Q: What does r²SCAN, of the electrons alone, at long wavelengths give for Al<sub>2</sub>VO<sub>4</sub>(PO<sub>4</sub>) (P1, triclinic)?
A: The refractive index is 1.605 and the birefringence is 0.052.

Q: What does r2SCAN give for MgTiH<sub>4</sub> (R-3m, rhombohedral)?
A: The lowest plasma frequency of any direction is 0.98 eV, the highest plasma frequency of any direction is 4.53 eV, the root-mean-square Fermi velocity is 4.73 10⁵ m/s, the resistivity times mean free path is 17.2 10⁻¹⁶ Ω m², the resistivity times mean free path, along the best axis is 11.7 10⁻¹⁶ Ω m² and the resistivity times mean free path, along the worst axis is 261.0 10⁻¹⁶ Ω m².

Q: What does r²SCAN+rVV10 give for CsBrF (I4/mmm)?
A: The highest vibration at Γ, without the longitudinal shift is 279 cm⁻¹, the strongest Raman line between 120 and 400 cm⁻¹ is 236 cm⁻¹, the scattering efficiency of the strongest Raman line between 120 and 400 cm⁻¹ is 815.3 10⁻⁹ per cm and steradian, the scattering efficiency of all the Raman lines between 120 and 400 cm⁻¹, longitudinal ones aside is 988.1 10⁻⁹ per cm and steradian and the share of the strongest Raman line between 120 and 400 cm⁻¹ in the spectrum's area is 68 %.

Q: What does r²SCAN+rVV10 give for ZnTe (zinc telluride)?
A: The density-of-states mass of the electrons is 0.12 mₑ, the electron mass in the lightest direction is 0.12 mₑ, the electron mass in the heaviest direction is 0.12 mₑ, the electrons' distance to the next band at their edge is 2.93 eV, the density-of-states mass of the holes is 1.52 mₑ and the hole mass in the lightest direction is 0.49 mₑ.
Experiment gives it an electron mass of 0.13 m_e and a hole mass of 0.65 m_e (zincblende, 300 K).

Task: estimate the r2SCAN result for TiH3 (Fm-3m).
Answer: density 3.76 g/cm³, energy above competing phases 230 meV/atom and states at Fermi level 0.37 per eV per atom

Task: estimate the r²SCAN+rVV10 result for CaTl<sub>3</sub> (Pm-3m, cubic).
Answer: spin polarisation of the current, negative for the minority spin 0.0 %, root-mean-square Fermi velocity 11.05 10⁵ m/s, lowest plasma frequency of any direction 7.53 eV, resistivity times mean free path 9.9 10⁻¹⁶ Ω m², resistivity times mean free path, along the best axis 9.9 10⁻¹⁶ Ω m² and resistivity times mean free path, along the worst axis 9.9 10⁻¹⁶ Ω m²

Q: What does the Bethe-Salpeter equation (on r²SCAN's bands) give for PbFCl-type barium hydride chloride?
A: The binding energy of the lowest singlet exciton by the Bethe-Salpeter equation is 0.510 eV, the height of the first bright exciton above the lowest singlet is 442 meV and the height of the lowest singlet exciton above the lowest triplet is 121.1 meV.

Task: estimate the r2SCAN result for FeP<sub>3</sub> (Im-3, cubic).
Answer: largest atomic moment 0.91 μB, magnetisation 0.18 T, size of the spin polarisation at Fermi level 64 % and lead of parallel spins over the best other order 9 meV per magnetic atom